Calculated properties

Formula, Symmetry, Case, Method, Remark, Result, lab value
kotulskite (palladium monotelluride), #194, +2.25% shear strain between [1-100] and [0001], WC, -, density of states within about 0.2 eV of the Fermi level 0.493 states/eV per atom; mean Fermi velocity 5.819 10⁵ m/s, -
Ge5Si8C, #160, -2% biaxial strain in the (0001) plane, r²SCAN, -, lattice constant a 3.736 Å; lattice constant c 66.05 Å; density 3.743 g/cm³; mean distance to the nearest neighbour 2.271 Å; shortest distance from Si to its first shell of neighbours 2.224 Å; longest distance from Si to its first shell of neighbours 2.393 Å, -
TaRu7, #225, -, optB86b-vdW, doubtful: it includes the strain energy of another functional's geometry, energy of formation 0.0 eV/atom, -
A15 V3Au, -, +1.5% biaxial strain in the (111) plane, r²SCAN, -, lattice constant a 4.866 Å; density 10.09 g/cm³; mean distance to the nearest neighbour 2.502 Å; shortest distance from V to its first shell of neighbours 2.433 Å; longest distance from V to its first shell of neighbours 3.045 Å; strain normal to the (111) plane -1.738 %, "unstrained V3Au (A15, Pm-3n): a = 4.88 Å"
Li3AsO4, P-43n, -, r²SCAN, -, hole mass (harmonic mean over directions) 1.772 m_e; median energy of the optical transitions 10.86 eV, -
C16H8Br2As2O2, #14, -, rVV10, "doubtful: the cells may differ in a second way, such as a distortion that only some of them made, so their differences needn't come from the stated change", bulk modulus 16 GPa, -
C4H12Br4CuN2, #15, at 12 GPa, HSE06+D3, -, calculated band gap 1.7 eV, -
YTaO4 (yttrium tantalate), #36, -1.5% uniaxial strain along [001], r²SCAN, -, "hole mass (harmonic mean over directions) 2.014 m_e; energy relative to the unstrained cell 2.097 meV/atom; uniaxial stress, positive in tension -3.196 GPa", -
GaAlBSb3, #9, P1 order with 71% unlike pairs, PET-OMat-S (machine-learned potential), -, volume 26 Å³/atom, -
Pb5ZnSe6, #12, +2% uniaxial strain along [001], HSE06, -, calculated smallest direct gap 1.190 eV, -
orthorhombic I, Cmce, -, rev-vdW-DF2, -, volume 41 Å³/atom, "volume = 41.15 Å³/atom (100 K, diffraction)"
Nb2RhCu3Al2, #156, -, GGA-PBEsol, -, volume 14 Å³/atom, -
C2N4O4Se3, C2/c, on the lattice of C2N4O4S3, HSE06+D3(BJ), -, calculated smallest direct gap 1.770 eV, -
FeCo3Au3, Cm, +3% uniaxial strain along [100], r²SCAN, -, volume 14 Å³/atom, -
HfZrIrCo, #216, -, r²SCAN, not the ground state, net moment 0.4 μB/atom, -
Ti2VMoSe8, #25, -, BEEF-vdW, -, density of states within about 0.4 eV of the Fermi level 0.545 states/eV per atom, -
BaCrF6, R-3m, spins alternating (10-11) planes, r²SCAN, -, density 4.554 g/cm³; mean distance to the nearest neighbour 1.950 Å, -
TaRuCo2, P4/mmm, "+2.4% uniaxial strain along [100], other dimensions held", r²SCAN, without LO-TO splitting, top optical phonon 229 cm-1, -
CoIn2, #225, on the lattice of PdIn2, OFR2, -, net moment 0.0 μB/atom, -
Hf2TaNbS8, #156, -, r2SCAN+rVV10, -, elastic constant C33 42.28 GPa; elastic constant C44 12.99 GPa; Poisson's ratio (Hill average) 0.216, -
CS14, #166, at 0.5 GPa, HSE06+D3, -, volume 26 Å³/atom, CS14 (R-3m) at ambient pressure: volume = 25.30 Å³/atom (diffraction)
Sr2FeIr4Ge3, #115, -, LDA+SOC, -, net moment 0.3 μB/atom, -
MgBe2Zn2S5, #160, -3% biaxial strain in the (10-10) plane, SevenNet-l3i5 (machine-learned potential), -, "energy relative to the unstrained cell 14.52 meV/atom; mean in-plane stress, positive in tension -4.261 GPa", -
SO3 (sulfur trioxide), #114, at 1 GPa, LC-ωPBE, -, calculated band gap 13.5 eV, -
AgGaO2, Pna21, +0.5% biaxial strain in the (100) plane, TM, doubtful, hole mass (harmonic mean over directions) 4.644 m_e, -
C3H3BrO2, #36, at 1 GPa, HSE06+D3, -, onset of strong absorption (10 per μm) 4.093 eV; reflectance at 589 nm 8.681 %; refractive index at 589 nm 1.835; extinction coefficient at 589 nm 0.000; refractive index at 193 nm 2.073; extinction coefficient at 193 nm 0.163, -
Zr4Mo2C3, #156, -, HSE06, doubtful: it includes the strain energy of another functional's geometry, energy of formation -0.5 eV/atom, -
C14 TaCo2, #194, +3% uniaxial strain along [11-20], GGA-PBEsol, -, volume 12 Å³/atom, unstrained TaCo2 (Fd-3m): volume = 12.59 Å³/atom (diffraction)
C3Te2, #64, at 2 GPa, r2SCAN+D3(BJ), -, density 4.499 g/cm³; mean distance to the nearest neighbour 1.533 Å; shortest distance from C to its first shell of neighbours 1.276 Å; longest distance from C to its first shell of neighbours 1.276 Å; change in volume -16.89 %, -
Na2SeCl2Br4, #87, -, r2SCAN+D4, -, calculated band gap 2.4 eV, -
rock-salt gallium telluride, -, -, WC, -, density of states within about 0.2 eV of the Fermi level 0.381 states/eV per atom; mean Fermi velocity 11.91 10⁵ m/s, -
TaTiNb5Pd, #71, -, r²SCAN, -, lattice constant a 6.477 Å; lattice constant b 6.510 Å; lattice constant c 6.573 Å; density 9.584 g/cm³; mean distance to the nearest neighbour 2.823 Å; shortest distance from Pd to its first shell of neighbours 2.823 Å, -